Simulation summary

Crystal, Space group, System, lab value, Functional, Remark, Result
SrPbSn2O6, Pmn21, -, -, DFT (PBEsol), doubtful: it includes the strain energy of another functional's geometry, formation energy -2.0 eV per atom
Bi2O2Te, I4/mmm, -, -, DFT (PBE), -, density of states within about 0.2 eV of the Fermi level 0.049 states/eV per atom
K2LaLuTe4, C2/m, -, -, vdW-DF-cx, -, theoretical smallest direct gap 1.526 eV
TiNbGe4, F222, "-4.5% biaxial strain in the (001) plane, other dimensions held", -, DFT (PBE), -, theoretical band gap 0.0 eV
CaMnSe3, I4/m, -, -, DFT (PBE), not the ground state, net magnetic moment 0.0 μB per atom
ordered Ge0.125Si0.875C, P3m1, -, -, revPBE, doubtful: it includes the strain energy of another functional's geometry, formation energy -0.1 eV per atom
ordered Si0.5Ge0.5, P-3m1, +1.5% biaxial strain in the (0001) plane, -, DFT (PBE), -, lattice constant a 4.011 Å; lattice constant c 19.50 Å; density 3.693 g/cm³; mean distance to the nearest neighbour 2.442 Å; shortest distance from Si to its first shell of neighbours 2.431 Å; longest distance from Si to its first shell of neighbours 2.454 Å
WC-type MoP, -, -, volume 14.35 Å³/atom (diffraction), DFT (PBE), -, volume 15 Å³ per atom
ordered GaTe0.5Se0.5, P-6m2, -, -, DFT-LDA, doubtful: it includes the strain energy of another functional's geometry, formation energy -0.4 eV per atom
ordered Ba0.5Sr0.5NbO3, P4/mmm, -, -, MACE-MPA-0 (machine-learned potential), -, shear modulus (Hill average) 72.54 GPa; Young's modulus (Hill average) 189.5 GPa; elastic constant C11 310.1 GPa; elastic constant C12 91.00 GPa; elastic constant C13 88.90 GPa; elastic constant C33 307.8 GPa
In2BSb3, P-3m1, -1% biaxial strain in the (11-20) plane, -, DFT (PBEsol), doubtful, energy relative to the unstrained cell 1.389 meV/atom
Sr2TiVO6, P4/mmm, -, -, DFT (r2SCAN), -, lattice constant a 3.870 Å; lattice constant c 7.800 Å; density 5.260 g/cm³; mean distance to the nearest neighbour 2.094 Å
cubic perovskite LaAlO3, -, -3% uniaxial strain along [111], -, SevenNet-l3i5 (machine-learned potential), -, "energy relative to the unstrained cell 11.09 meV/atom; uniaxial stress, positive in tension -10.80 GPa"
Co2P, Pnma, +1.2% biaxial strain in the (100) plane, -, DFT (PBEsol), -, "energy relative to the unstrained cell 2.999 meV/atom; mean in-plane stress, positive in tension 3.903 GPa"
TaV6N7, R-3, -, -, optB88-vdW, -, density of states within about 0.4 eV of the Fermi level 0.684 states/eV per atom
TaN, P-62m, "+1.5% biaxial strain in the (10-10) plane, other dimensions held", -, DFT (r2SCAN), doubtful, energy relative to the unstrained cell 11.94 meV/atom
ScInGaN3, P3m1, -, -, DFT (PBEsol), -, elastic Debye temperature 584.8 K
wurtzite BP, -, -, "BP (F-43m): shear modulus 136 GPa, Young's modulus 324 GPa", DFT (PBE), -, shear modulus (Hill average) 162.9 GPa; Young's modulus (Hill average) 365.9 GPa; elastic constant C11 402.0 GPa; elastic constant C12 56.25 GPa; elastic constant C13 22.30 GPa
GeS, Fm-3m, -, "GeS (orthorhombic, Pnma): formation enthalpy -69 kJ/mol", rVV10, -, formation energy -0.4 eV per atom
PbSnO2Se, P4/mmm, -, -, PET-OMat-S (machine-learned potential), -, elastic constant C44 23.94 GPa
CoAu2Cu3, P2/m, -0.5% biaxial strain in the (001) plane, -, DFT (PBE), -, "density of states within about 0.2 eV of the Fermi level 0.587 states/eV per atom; spin polarisation near the Fermi level -51.59 %; largest spin moment on one atom 1.649 μB; energy relative to the unstrained cell 0.677 meV/atom; mean in-plane stress, positive in tension -1.450 GPa"
CuBiTe2, P3m1, -, -, MS2, doubtful, mean Fermi velocity 3.676 10⁵ m/s
PdNiGe2, Pmn21, -, -, MS2, -, density of states within about 0.2 eV of the Fermi level 0.254 states/eV per atom
cubic perovskite CsPbF3, -, -, -, AM05, doubtful: it includes the strain energy of another functional's geometry, formation energy -2.4 eV per atom